vdW-DF3-opt2 predicts that Al2Pd3Ba3 in P-62m, no. 189 has a heat of formation of -0.5 eV/atom.

r2SCAN meta-GGA gives AgAuZn2 in I-4m2 a volume of 16 A^3/atom. In experiments on AgAuZn2 (Fm-3m), the volume is 15.60 Å³/atom (diffraction).

Boltzmann equation in r²SCAN gives diamond cubic elemental silicon in Fd-3m, no. 227 a relative coherence contribution to the lattice thermal conductivity at room temperature (BTE, r2SCAN) of 0.53 %, a r2SCAN Boltzmann-transport lattice thermal conductivity anisotropy (highest/lowest direction) at room temperature of 1.00, a lattice thermal conductivity along the least conductive direction at room temperature (BTE, r2SCAN) of 159.73 W/(m K), a mean phonon Γ/ω (r2SCAN, 300 K) of 0.3 % and an average κL at room temperature (BTE, r2SCAN) of 159.73 W/(m K). In experiments on it, the thermal conductivity is 1.5 W/(cm K) (diamond).

r2SCAN meta-GGA predicts that Hg3CuPd5 in C2/m, no. 12 has an energy relative to the most stable decomposition products of 12 meV/atom and a DOS at EF of 0.27 per eV per atom.

r²SCAN+U predicts that GaFe2Bi3O9 in Cc, no. 9 has a highest magnetic moment on any atom of 3.91 Bohr magnetons and a magnetic energy difference ΔE = E_other − EFM (lowest-energy other order) of -149.5 meV per magnetic atom.

r2SCAN meta-GGA predicts that CdSbAs in Pna21, no. 33 has a heat of formation of -0.1 eV/atom.

r²SCAN+rVV10 gives Nb5MgSb2 in P-4m2, no. 115 a ρ_calc of 8.19 g cm⁻³, an energy relative to the most stable decomposition products of 194 meV/atom, an atomisation energy per atom of 5.34 eV/atom and a DOS at EF of 0.66 per eV per atom.

Boltzmann equation in PBEsol predicts that MoLiO2 in P-1, no. 2 (temperature: 300) has a mean κL at room temperature (BTE, PBEsol) of 5.27 W/(m K), a lowest directional κL at room temperature from the PBEsol phonon Boltzmann transport equation of 2.94 W/(m K), a ratio of highest to lowest directional lattice thermal conductivity at room temperature from the Boltzmann transport equation with PBEsol of 2.38, a PBEsol-BTE average phonon linewidth normalized by frequency at room temperature of 4.22 % and a coherence fraction κC/κL at room temperature (PBEsol, BTE) of 10.67 %.

HSE06 hybrid DFT predicts that BeSrSbF in P4/nmm, no. 129 has a calculated band-gap energy of 1.2 eV.

Boltzmann equation in r²SCAN+U+rVV10 predicts that V2B3N2F7 in P-6c2, no. 188 (temperature: 300) has a frequency-normalised mean phonon broadening at room temperature in r2SCAN+U with van der Waals interactions of 7.0 %.

full matrix elements in PBEsol, on HSE06's bands gives cadmium phosphorus triselenide (Cd2P2Se6) in R-3, no. 148 an electron mobility μe (full matrix elements) of 230 cm² V⁻¹ s⁻¹.

r2SCAN meta-GGA predicts that Mn5Si3-type Zr5Si3 in P63/mcm has a r2SCAN square-wire resistivity ρ (w = 8 nm, T = 300 K, any SOC correction included) of 34.0 μΩ-cm, a Drude relaxation time at room temperature (r2SCAN, with any spin-orbit correction) of 16.2 fs, a ρph(77 K) from Ziman's formula (r2SCAN, with any SOC correction) of 5.12 μΩ-cm, a plasma frequency (r2SCAN, with any SOC correction) of 2.80 eV, a (1/ρ)(dρ/dT) of the phonon-limited resistivity at room temperature in r2SCAN with any SOC correction of 0.374 % per K and a ρ_max/ρ_min over directions (r2SCAN, SOC-corrected where applicable) of 2.03.